Crystal & Space group & measured & Functional & Remark & net spin moment [μB/atom] \\
\hline
M-type hexaferrite SrM & - & saturation moment per atom 0.631 μB (M-type hexagonal ferrite, per formula unit, at 0 K) & PBE+U & - & 0.6 \\
molybdenum(V) fluoride & C2/m, monoclinic & - & revPBE+D3 & D3 may have made this false & 0.0 \\
Eu$_{3}$In$_{2}$P$_{4}$ & Pnnm, orthorhombic & - & r2SCAN+rVV10 & - & 2.3 \\
iron(II) orthosilicate & Pnma, orthorhombic & - & r2SCANh & in its own antiferromagnetic order & 0.0 \\
hcp cobalt metal & - & saturation moment per atom 1.7 μB (0 K) & optB86b-vdW & - & 1.6 \\
L21 Ni$_{2}$TiSn & - & - & PBE0 & - & 0.0 \\
cubic cobaltosic oxide & - & - & vdW-DF2 & in its own antiferromagnetic order & 0.0 \\
C15 LaRh$_{2}$ & - & - & HSE06+D3 & - & 0.0 \\
rock-salt manganous oxide & - & - & RPBE & in its own antiferromagnetic order & 0.0 \\
chalcopyrite AgFeSe$_{2}$ & I-42d, tetragonal & - & PBE & in its own antiferromagnetic order & 0.0 \\
orthorhombic europic fluoride & - & - & r2SCANh & - & 1.5 \\
cubic cobalt diselenide & Pa-3, cubic & - & optB88-vdW & - & 0.0 \\
Yb2CdS4 & Fd-3m & - & BLYP & in its own antiferromagnetic order & 0.0 \\
TlAgSe2 & P-31m & - & PBE0 & - & 0.0 \\
rock-salt NbC & Fm-3m & - & revPBE+D3 & - & 0.0 \\
K3GdF6 & P21/c & - & B3LYP & - & 0.7 \\
Ni$_{31}$Si$_{12}$ & P321, trigonal & - & optB86b-vdW & - & 0.0 \\
monoclinic TaNi$_{3}$ & - & - & HSE06 & - & 0.0 \\
orthoferrite SmFeO3 & Pnma & saturation moment per atom 0.0082 μB (orthoferrite, in a saturating field, weak ferromagnetic moment of canted antiferromagnet) & vdW-DF3-opt2 & in its own antiferromagnetic order; 4f moments left out & 0.0 \\
EuIrGe$_{3}$ & I4mm, tetragonal & saturation moment per atom 1.4 μB (single crystal, in a saturating field, high-field magnetization) & vdW-DF2 & in its own antiferromagnetic order & 0.0 \\
Pt$_{2}$B & P6$_{3}$/mmc, hexagonal & - & MS2 & - & 0.0 \\
CsCl-type GdRh & - & GdRh (phase not stated): saturation moment per atom 3.3 μB (4.2 K) & rVV10 & - & 3.5 \\
Sr2Co2O5 & Ima2 & - & vdW-DF3-opt2 & - & 0.1 \\
triclinic cupric tungstate & - & - & optB86b-vdW & in its own antiferromagnetic order & 0.0 \\
cubic perovskite potassium trifluoromanganate & - & - & revPBE & in its own antiferromagnetic order & 0.0 \\
CeMoO4Cl & Pc & - & PBE+U & - & 0.1 \\
Ce3Ga3Ge2O10S3 & P-62c & - & SCAN & in its own antiferromagnetic order & 0.0 \\
Ti3GeC2 & P63/mmc & - & optB88-vdW & - & 0.0 \\
titanium(III) oxide chloride & Pmmn, orthorhombic & - & PBE0 & in its own antiferromagnetic order & 0.0 \\
Ce3Pd3Bi4 & I-43d & - & optB88-vdW & - & 0.0 \\
cadmium ferrite (CdFe$_{2}$O$_{4}$) & - & - & HSEsol & in its own antiferromagnetic order & 0.0 \\
iron monoxide & Fm-3m, cubic & - & vdW-DF3-opt2 & in its own antiferromagnetic order & 0.0 \\